Calculated properties

tetragonal MgZnO$_2$ (magnesium zinc oxide) in #141, -1.5% biaxial strain in the (001) plane
functional: evGW@r2SCAN
calculated minimum direct energy gap: 6.006 eV
lab value: MgZnO2 (alloy, P63mc): band gap = 4.5 eV (film)

zinc-blende beryllium telluride, +4.5% shear strain between [110] and [001]
functional: DFT-HSE06
calculated minimum direct energy gap: 3.948 eV
lab value: unstrained BeTe (F-43m): smallest direct gap = 4.2 eV

trigonal ScAlN$_2$ (scandium aluminum nitride) in #156, -0.75% uniaxial strain along [11-20]
functional: GW (G0W0@r2SCAN)
calculated minimum direct energy gap: 4.672 eV

Cs2AsCl5 in I4mm
functional: M06-SX
calculated minimum direct energy gap: 4.660 eV

hexagonal SiSn in #187, +1.6% biaxial strain in the (0001) plane, other dimensions held
functional: DFT-HSE06
calculated minimum direct energy gap: 0.485 eV
elastic strain energy: 7.320 meV atom⁻¹
mean biaxial stress (tension positive): 2.511 GPa

trigonal YSc$_3$In$_2$N$_6$ (yttrium scandium indium nitride) in #156
functional: GW (G0W0@HSE06)
calculated minimum direct energy gap: 2.172 eV

tetragonal CaZn$_4$Se$_5$ (calcium zinc selenide) in #119
functional: DFT-r2SCAN
calculated minimum direct energy gap: 1.917 eV

cubic boron monophosphide, +2% uniaxial strain along [110]
functional: PBE0
calculated minimum direct energy gap: 4.805 eV
elastic strain energy: 5.505 meV atom⁻¹
σ (uniaxial, tension positive): 7.750 GPa
lab value: BP (F-43m): smallest direct gap = 4.25 eV (film, photo- and electroreflectance)

LiNbO3-type magnesium titanium trioxide
functional: DD-r2SCANH
calculated minimum direct energy gap: 5.794 eV
lab value: MgTiO3 (geikielite, R-3): band gap = 3.7 eV

monoclinic BaNb$_2$O$_6$ (barium metaniobate) in #12
functional: DFT-HSE06
calculated minimum direct energy gap: 5.137 eV
lab value: BaNb2O6 (C2221): band gap = 3.84 eV (powder, diffuse reflectance)

rhombohedral Bi$_4$SSe$_3$Te$_2$ in #160
functional: rVV10
calculated minimum direct energy gap: 0.393 eV

tetragonal MgSeO$_4$ (magnesium selenate) in #82
functional: DFT-HSE06
calculated minimum direct energy gap: 6.327 eV

orthorhombic Mg$_3$ZnO$_4$ (magnesium zinc oxide) in #25, at 16 GPa
functional: LC-ωPBE
calculated minimum direct energy gap: 10.55 eV

Pb3ZnSTe2Se in Pm, +1.2% uniaxial strain along [001]
functional: HSE03
calculated minimum direct energy gap: 1.136 eV

orthorhombic GaAlAsSb in #26
functional: DD-r2SCANH
calculated minimum direct energy gap: 0.917 eV

half-Heusler TiPtGe in #216, +1.5% uniaxial strain along [110]
functional: GW (G0W0@HSE06)
calculated minimum direct energy gap: 2.316 eV